Computed values

Crystal  Symmetry  System  lab value  Method  Remark  Result
Cd2Pb2Se5Sn  R-3m  R-3m order with 25% unlike pairs  -  PET-OMat-S (machine-learned potential)  -  enthalpy of formation -0.50 eV per atom
Ni3S4  R-3m  -  Ni3S4 (Fd-3m): volume 16.05 Å³/atom (diffraction)  r²SCAN+rVV10  -  V/N 15.0 Å^3/atom
In5P4Sb  R3m  -  -  PBEsol  -  V/N 27.1 Å^3/atom
Pt2Al3  P-3m1  +2% uniaxial strain along [11-20]  -  BLYP  -  D(E) averaged from about 0.2 eV below to about 0.2 eV above EF 0.178 states/eV per atom
C12H8AgN5O3  C2  at 1.5 GPa  -  SOGGA11  doubtful  CBM effective mass 2.86 mₑ
CrRuTi2  Fm-3m  -  -  r2SCAN  -  net magnetic moment μ 0.44 μ_B/atom
Sn2Ge5Te7  R-3m  -2% uniaxial strain along [0001]  -  PBEsol  -  strain energy 2.270 meV per atom; uniaxial stress (tension positive) -1.281 GPa
RhRuTi6  I4/mmm  on the lattice of Zr6RuRh  -  MS-PBEl  -  D(E) averaged from about 0.2 eV below to about 0.2 eV above EF 1.476 states/eV per atom
KO2Pr  R-3m  -  volume 17.83 Å³/atom (diffraction)  r2SCAN  -  V/N 17.6 Å^3/atom
BPt6Sc2  Fm-3m  -  -  PBEsol  -  D(E) averaged from about 0.2 eV below to about 0.2 eV above EF 0.721 states/eV per atom
ferberite (FeWO4)  P2/c  +1.5% biaxial strain in the (001) plane  -  PBEsol  -  net magnetic moment μ 0.67 μ_B/atom
AlCoNi  P3m1  -  -  LDA  -  net magnetic moment μ 0.55 μ_B/atom
BaCa2OSb2Sr  I4mm  -  -  HSE06  -  a-axis lattice constant 4.842 Å; cell length c 17.47 Å; D_calc 4.577 g/cm^3; ⟨dNN⟩ 2.810 Å
PbPt6Ta  Amm2  -  -  EAM (force field)  doubtful: it relaxed to a cell whose proportions differ from the given one's by over 8%  V/N 17.8 Å^3/atom
Cd3S3SeSn  P4/mmm  -  -  r2SCAN  -  reflectance (589 nm) 40.10 %; n at 589 nm 3.535; optical extinction coefficient at a wavelength of 589 nm 1.744; n at 193 nm 1.403; optical extinction coefficient at a wavelength of 193 nm 1.734
S2Se4WZr2  P3m1  -  -  r²SCAN+rVV10  -  V/N 22.9 Å^3/atom
HSY  P-6m2  -  -  RPA@r²SCAN  doubtful: it includes the strain energy of another functional's geometry  enthalpy of formation -1.83 eV per atom
AlRhTa4  I422  -  -  r2SCAN  -  D(E) averaged from about 0.2 eV below to about 0.2 eV above EF 0.924 states/eV per atom; Hill-averaged shear modulus GH 42.30 GPa; Hill-averaged Young's modulus 118.9 GPa; stiffness matrix element C11 265.8 GPa; stiffness matrix element C12 193.6 GPa; stiffness matrix element C13 170.2 GPa
Ru4Si6Y  I-42m  -3% uniaxial strain along [110]  -  r2SCAN  -  D(E) averaged from about 0.4 eV below to about 0.4 eV above EF 0.339 states/eV per atom; strain energy 9.917 meV per atom; uniaxial stress (tension positive) -6.647 GPa
HgMgS2  Cm  +2% biaxial strain in the (001) plane  -  LDA  -  V/N 23.6 Å^3/atom
C40 Si2W  -  +2% uniaxial strain along [0001]  Si2W (hexagonal, P6222): band gap 0.4 eV (film, from temperature dependence of resistivity, resistivity versus temperature)  M06-2X  -  calculated band gap 2.65 eV
CrHfIr6  P4/mmm  -  -  SevenNet-l3i5 (machine-learned potential)  without LO-TO splitting  maximum zone-center phonon frequency (no LO-TO splitting) 230 cm-1
C4Nb2TiW  R3m  -  -  PET-OMAD-S (machine-learned potential)  -  stiffness matrix element C44 180.3 GPa; ν (Hill average) 0.278; longitudinal wave speed cL in a polycrystal 7.240 km s⁻¹; S-wave velocity of the polycrystalline material 4.014 km s⁻¹; Debye temperature from elastic constants 607.3 K
ZnO  P3m1  +2.4% uniaxial strain along [11-20]  unstrained ZnO (phase not stated): refractive index 2.01 (at 589 nm, hexagonal)  r2SCAN  -  onset energy of strong light absorption (abs. coeff. 10/μm) 3.027 eV; reflectance (589 nm) 12.62 %; n at 589 nm 2.047; optical extinction coefficient at a wavelength of 589 nm 0.294; n at 193 nm 2.014; optical extinction coefficient at a wavelength of 193 nm 0.413
KBiTi2O6  R3  -  -  r2SCAN  -  enthalpy of formation -2.68 eV per atom
AgAu4Sn  Cmmm  -  -  HSE06  -  calculated band gap 0.00 eV
SnGeO3  Cmcm  -  -  TM  -  CBM effective mass 0.42 mₑ
GaAl5As6  Pmm2  +1.2% biaxial strain in the (001) plane  -  PBEsol  doubtful  static dielectric constant κ 12.4
ReCo2Ge  Fm-3m  -  -  r2SCAN  -  D(E) averaged from about 0.2 eV below to about 0.2 eV above EF 0.346 states/eV per atom; average electron speed at the Fermi level 5.151 10⁵ m/s; spin polarization P close to the Fermi level 73.69 %; maximum atom-resolved spin moment 1.782 Bohr magnetons
chalcopyrite ZnGeP2  I-42d  -1.5% biaxial strain in the (110) plane  -  r2SCAN  -  CBM effective mass 0.38 mₑ
SeTi  P-6m2  -  -  LDA  -  D(E) averaged from about 0.2 eV below to about 0.2 eV above EF 0.206 states/eV per atom; average electron speed at the Fermi level 2.316 10⁵ m/s
B4C2RhRu3Y2  C222  on the lattice of Y2Co3RhB4C2  -  r2SCAN  doubtful: the average over energy may be far from the value at the Fermi level itself, and can even change the other way  D(E) averaged from about 0.4 eV below to about 0.4 eV above EF 0.584 states/eV per atom